Computed values

Calculations on PbSnTe2 (space group #129) with PET-OMAD-S (machine-learned potential) yield a volume of 32.3 Å³/atom. With r²SCAN+SOC, we obtain for cubic TiPbO3 (space group #221) a volume of 12.1 Å³/atom. Experimentally, TiPbO3 (P4mm) has a volume of 12.62 Å³/atom (298 K, diffraction). With SevenNet-l3i5 (machine-learned potential), we obtain for Ag5As (space group #155) a volume of 18.2 Å³/atom. With DFT (PBE), we obtain for NiMn3Dy2 (space group #63) a volume of 16.8 Å³/atom. Calculations on InScYN3 (space group #156) (-1.6% biaxial strain in the (11-20) plane) with DFT (PBEsol) yield a volume of 12.3 Å³/atom. With DFT (PBE), we obtain for AlGa2InO6 (space group #8) (-1% uniaxial strain along [100]) a volume of 11.4 Å³/atom. With DFT (PBEsol), we obtain for W3SO12 (space group #99) (at 4 GPa) a volume of 12.7 Å³/atom. Calculations on RuO4 (space group #218) (-1.2% biaxial strain in the (111) plane) with r²SCAN+D3(BJ) yield a volume of 14.3 Å³/atom. With CHGNet 0.3.0 (machine-learned potential), we obtain for CdSeO4 (space group #63) a volume of 15.2 Å³/atom. Calculations on TiNaNBr (space group #160) with optB86b-vdW yield a volume of 16.1 Å³/atom. With DFT (PBE), we obtain for ZrSi2 (space group #70) a volume of 16.7 Å³/atom. In the lab, ZrSi2 (Cmcm) shows a volume of 16.71 Å³/atom (diffraction). Calculations on Ti5C2N3 (space group #12) (+1% biaxial strain in the (001) plane) with DFT (PBE) yield a volume of 9.9 Å³/atom. With DFT (PBEsol), we obtain for SrFeCO2 (space group P4/mmm) a volume of 11.5 Å³/atom. With rev-vdW-DF2, we obtain for LaRhGe3 (space group I4mm) a volume of 20.6 Å³/atom. Calculations on 3C-SiC (space group F-43m) (+4.5% biaxial strain in the (001) plane) with PET-OMat-S (machine-learned potential) yield a volume of 11.1 Å³/atom. As measured, unstrained SiC (F-43m) has a volume of 10.35 Å³/atom (diffraction). Calculations on Sn (space group #194) with PET-MAD-S 1.6 (machine-learned potential) yield a volume of 35.6 Å³/atom. Measurements on Sn (I41/amd) find a volume of 27.06 Å³/atom (298 K, diffraction).